Simulation summary

HgTi3N2 in P63/mmc / r2SCAN, Reuss's bound at 300 K / bulk modulus (Reuss bound) at room temperature calculated with r²SCAN: 173.7 GPa
Hf3Ni2Si3 in Cmcm / r2SCAN, Reuss's bound at 300 K / bulk modulus (Reuss bound) at room temperature calculated with r²SCAN: 173.1 GPa
Ba2Mn3O7Y in Pmmm / r2SCAN, Reuss's bound at 300 K / bulk modulus (Reuss bound) at room temperature calculated with r²SCAN: 121.1 GPa
Ge2Ni4Sc3Si2 in Immm / r2SCAN, Reuss's bound at 300 K / bulk modulus (Reuss bound) at room temperature calculated with r²SCAN: 137.8 GPa
Li4O4Ti in Cmcm / r2SCAN, Reuss's bound at 300 K / bulk modulus (Reuss bound) at room temperature calculated with r²SCAN: 78.7 GPa
Magnéli phase O9V5 / r2SCAN, Reuss's bound at 300 K / bulk modulus (Reuss bound) at room temperature calculated with r²SCAN: 206.1 GPa
Cd3ZnS4 in I-42m / r2SCAN, Reuss's bound at 300 K / bulk modulus (Reuss bound) at room temperature calculated with r²SCAN: 63.0 GPa
hawleyite (CdS) / r2SCAN, Reuss's bound at 300 K / bulk modulus (Reuss bound) at room temperature calculated with r²SCAN: 59.4 GPa; vs observed: CdS (P63mc): bulk modulus 62 GPa
ordered W0.25Mo0.75 in Pm-3n / r2SCAN, Reuss's bound at 300 K / bulk modulus (Reuss bound) at room temperature calculated with r²SCAN: 273.6 GPa
ScSe8Ti4 in C2 / r2SCAN, Reuss's bound at 300 K / bulk modulus (Reuss bound) at room temperature calculated with r²SCAN: 49.2 GPa
O7Sc5 in C2/m / r2SCAN, Reuss's bound at 300 K / bulk modulus (Reuss bound) at room temperature calculated with r²SCAN: 182.8 GPa
monoclinic HfO2 / r2SCAN, Reuss's bound at 300 K / bulk modulus (Reuss bound) at room temperature calculated with r²SCAN: 200.7 GPa; vs observed: bulk modulus 195 GPa (X-ray diffraction under pressure)
Hf2Se3 in Cc / r2SCAN, Reuss's bound at 300 K / bulk modulus (Reuss bound) at room temperature calculated with r²SCAN: 71.8 GPa
Al5Bi3O12 in Ia-3d / r2SCAN, Reuss's bound at 300 K / bulk modulus (Reuss bound) at room temperature calculated with r²SCAN: 166.1 GPa
Al4C5Zr2 in R-3m / r2SCAN, Reuss's bound at 300 K / bulk modulus (Reuss bound) at room temperature calculated with r²SCAN: 186.8 GPa
Al2Zn in P-3m1 / r2SCAN, Reuss's bound at 300 K / bulk modulus (Reuss bound) at room temperature calculated with r²SCAN: 83.1 GPa
LiO6TaTe in R3 / r2SCAN, Reuss's bound at 300 K / bulk modulus (Reuss bound) at room temperature calculated with r²SCAN: 115.8 GPa
ZrPd2 in I4/mmm / r2SCAN, Reuss's bound at 300 K / bulk modulus (Reuss bound) at room temperature calculated with r²SCAN: 153.9 GPa
CdN2Ti3 in P6_3/mmc / r2SCAN, Reuss's bound at 300 K / bulk modulus (Reuss bound) at room temperature calculated with r²SCAN: 157.5 GPa
X2-O5Sc2Si / r2SCAN, Reuss's bound at 300 K / bulk modulus (Reuss bound) at room temperature calculated with r²SCAN: 131.6 GPa
Ge2Li4N6Sr3 in C2/m / r2SCAN, Reuss's bound at 300 K / bulk modulus (Reuss bound) at room temperature calculated with r²SCAN: 84.8 GPa
Al3Cu13 in Amm2 / r2SCAN, Reuss's bound at 300 K / bulk modulus (Reuss bound) at room temperature calculated with r²SCAN: 141.9 GPa
Ga2O4Pb in Ama2 / r2SCAN, Reuss's bound at 300 K / bulk modulus (Reuss bound) at room temperature calculated with r²SCAN: 63.8 GPa
CuNaSr in Cmcm / r2SCAN, Reuss's bound at 300 K / bulk modulus (Reuss bound) at room temperature calculated with r²SCAN: 11.0 GPa